{"compound": "monoclinic YCuSi3", "space_group": "P2/m", "method": "r²SCAN", "a-axis lattice constant [Å]": 4.078, "b lattice parameter [Å]": 3.978, "c [Å]": 10.64, "mass per unit volume [g/cc]": 4.637, "mean NN distance [Å]": 2.442, "∠(a, c) of the conventional cell [deg]": 100.7}
{"compound": "SrBiO2Br", "space_group": "P21/m", "system": "(010) surface, 6.4 Å film", "method": "HSE", "remark": "doubtful: the cell's symmetry or starting geometry may have kept it from a lower structure", "theoretical min. direct gap [eV]": 4.260}
{"compound": "tetragonal Sr4CaO5", "space_group": "I4/m", "system": "(110) face, 5.6 Å thick", "method": "r²SCAN", "surface energy per unit area [J/m^2]": 1.03}
{"compound": "AlB7N4P4", "space_group": "Cm", "system": "sheet, 2 layers", "method": "r²SCAN+D3(BJ)", "density of states within about 0.2 eV of the Fermi energy [states/eV per atom]": 0.049}
{"compound": "orthorhombic AgCNS", "space_group": "Pnnm", "system": "Te substituting for S (Te_S), 1 of 8 replaced", "method": "HISS+SOC", "theoretical maximum gap around the Fermi energy [eV]": 3.615, "theoretical energy of the lowest unoccupied state relative to the highest occupied state [eV]": 3.615, "lab value": "AgCNS (C2/c): band gap 3.4 eV (powder, nanostructure, diffuse reflectance)"}
{"compound": "rhombohedral Mo3N2", "space_group": "R-3c", "system": "(10-11) face, 4.2 Å thick", "method": "GGA-PBEsol", "density of states within about 0.2 eV of the Fermi energy [states/eV per atom]": 0.653}
{"compound": "YAu", "system": "(100) surface slab, around 11 angstroms thick, outermost gold swapped out for palladium", "method": "BEEF-vdW", "density of states within about 0.2 eV of the Fermi energy [states/eV per atom]": 0.665}
{"compound": "hexagonal Hf3O", "space_group": "P6322", "system": "(11-20) face, 11.0 Å thick", "method": "r²SCAN", "theoretical energy gap [eV]": 0.00}
{"compound": "trigonal In5GaP5As", "space_group": "P3m1", "system": "Ge substituting for P (Ge_P) (site 4 of 5), 1 of 20 replaced", "method": "r²SCAN+rVV10", "ΔE_sub [eV]": 1.54}
{"compound": "rhombohedral Y2C3N6", "space_group": "R-3c", "system": "Ti substituting for Y (Ti_Y), 1 of 8 replaced", "method": "PET-OMat-S (machine-learned potential)", "ΔE_sub [eV]": 2.40}
{"compound": "hexagonal SrIr6SiAs3", "space_group": "P-6m2", "method": "BLYP", "density of states within about 0.4 eV of the Fermi energy [states/eV per atom]": 0.420}
{"compound": "tetragonal FeSn2 (iron distannide)", "space_group": "I4/mcm", "method": "r²SCAN", "remark": "not the ground state", "density of states within about 0.4 eV of the Fermi energy [states/eV per atom]": 0.443, "spin polarization near the Fermi level [%]": -21.69, "largest single-site spin moment (m_max) [Bohr magnetons]": 2.227, "lab value": "ordered moment 1.64 μB (C16 (CuAl2 type), for Fe, 5 K)"}
{"compound": "tetragonal NbPd9Ag2", "space_group": "P4/mmm", "system": "Cd substituting for Ag (Cd_Ag), 1 of 4 replaced", "method": "r²SCAN+D3(BJ)-ATM", "ΔE_sub [eV]": -0.97}
{"compound": "ZrV4Mo", "space_group": "F-43m", "method": "vdW-DF3-opt2", "density of states within about 0.4 eV of the Fermi energy [states/eV per atom]": 1.308}
{"compound": "trigonal V3Mo5N8", "space_group": "P-3m1", "method": "optB88-vdW", "density of states within about 0.4 eV of the Fermi energy [states/eV per atom]": 0.497}
{"compound": "LaY5Sb4As2", "space_group": "P1", "method": "r²SCAN", "average distance d_avg from As to the 6 nearest atoms [Å]": 3.012}